Calculated properties

r²SCAN run on Na₂Ti₅O₁₀ [P2/m] finished: elastic shear modulus = 65 GPa, tensile modulus = 167 GPa
r2SCAN+U run on Ba₈Ni₃Ta₄O₂₄ [R-3m] finished: E_form = -2.80 eV/atom
HSE run on Cs₂CuAlCl₂F₄ [P2₁/m] finished: E_form = -2.64 eV/atom
r²SCAN run on Ta2Mo2GaB4 [Immm] finished: E_form = -0.56 eV/atom
r²SCAN run on Zr₆Al₄N₃ [Cmcm] finished: magnetic moment per atom = 0.00 μB/atom
r²SCAN run on FeCoNi₂Rh₃Zn₃ [R3m] finished: magnetic moment per atom = 0.77 μB/atom
the study of adsorption in HSE06+D4 (starting from r2SCAN's structures) run on Sr₂Zr₃O₈ [C2/m], (100) surface plane finished: HSE06+D4 adsorption energy of fluorine = 1.85 eV
r²SCAN run on Ta₄GaSiB₄ [P2/c] finished: E_form = -0.65 eV/atom
r2SCAN+rVV10 run on GaOF [Pnma], (100) surface plane finished: specific surface energy = 0.71 J/m^2
QSGW with the vertex run on Sr2MgCdSb2Te [R3m] finished: E_g (QSGW with vertex corrections) = 1.69 eV, minimum direct band gap from QSGW with vertex corrections = 1.69 eV
HSE run on Bi₂Hf₅Ti₁₇O₄₈ [P1] finished: magnetic moment per atom = 0.00 μB/atom
a hybrid's calculation of manganese's light (HSE06 ΔSCF on r2SCAN+U's structure, scaled to measurement) run on MgCdAuI₅ [C2/m], ion: Mn2+ finished: Mn²⁺ emission energy = 1.79 eV
HSE run on Ca₆La₁₄BeSn₇O₄₂ [P1] finished: average volume per atom = 14.2 Å³/atom
r2SCAN+U+rVV10 run on NiV₂O₆ [C2/m], (20-3) surface plane finished: specific surface energy = 0.89 J/m^2
r²SCAN run on 6H-SiC [P63mc], (11-20) surface finished: specific surface energy = 3.09 J/m^2; vs measured: SiC (phase not stated): mean surface energy = 2.8 J/m² (ceramic)
r2SCAN+U run on Y₈W₁₁O₄₆ [P2] finished: calculated density = 6.23 g/cm^3
r²SCAN run on Ga₂TiIr₃O₁₂ [Cmmm] finished: E_form = -1.57 eV/atom
r2SCAN+U run on Ca₂FeAlO₅ [Pmc2₁] finished: average volume per atom = 11.6 Å³/atom
r²SCAN run on BaLaWReN6 [R3] finished: incompressibility = 131 GPa
r²SCAN run on marcasite FeTe₂ finished: ⟨γ⟩_Wulff = 0.77 J/m^2, fraction of the Wulff shape covered by the predominant {hkl} family = 60 %, Wulff shape flatness = 1.15, Wulff shape elongation = 1.17, Wadell sphericity of the Wulff polyhedron = 0.88, formation energy at a particle size of 5 nm = 0.074 eV/atom
HSE run on Sc3InO6 [Pcca] finished: calculated bandgap energy = 4.89 eV
r²SCAN run on WTc₂Si [Fm-3m], Hᵢ finished: binding energy (BE) of one additional H atom = -1.20 eV, ΔV_rel(H_i) = 2.9 Å³, change in total cell magnetisation on addition of one hydrogen atom = 0.00 μB
r²SCAN run on BiZn₂O₂(PO₄) [Pnma], (212) surface plane finished: specific surface energy = 0.74 J/m^2
r²SCAN run on Ba₂BiO₂(AsO₄) [Cmc2₁] finished: elastic shear modulus = 15 GPa, tensile modulus = 42 GPa
r2SCAN, of the electrons alone, at long wavelengths run on ZrRuTe [F-43m] finished: n = 3.963, optical birefringence = 0.000
r²SCAN run on orthorhombic SrHfO₃ [Pnma] finished: high-frequency dielectric constant ε_∞ = 4.08, lowest optical phonon frequency at Γ = 87 cm⁻¹, highest Γ-point phonon frequency including LO–TO splitting = 814 cm⁻¹
r2SCANh run on Mg₂ZnAs₂ [P4₂mc] finished: calculated bandgap energy = 1.49 eV
HSE run on Ag₂MgI₄ [I-4] finished: calculated direct gap E_g^dir = 3.48 eV
r²SCAN run on NiZnSb [P4/nmm] finished: calculated density = 8.21 g/cm^3, energy relative to the most stable decomposition products = 55 meV per atom, atomization energy per atom = 3.08 eV/atom, density of states at the Fermi level = 0.35 per eV per atom
r2SCAN+rVV10 run on PbCdTeO₆ [P312] finished: E_form = -1.16 eV/atom
r²SCAN run on ZnIn2SnP4 [I-42m], (102) surface finished: valence band maximum below the vacuum level = 5.37 eV
HSE run on Cd3AsI3 [Cmc21] finished: calculated bandgap energy = 2.01 eV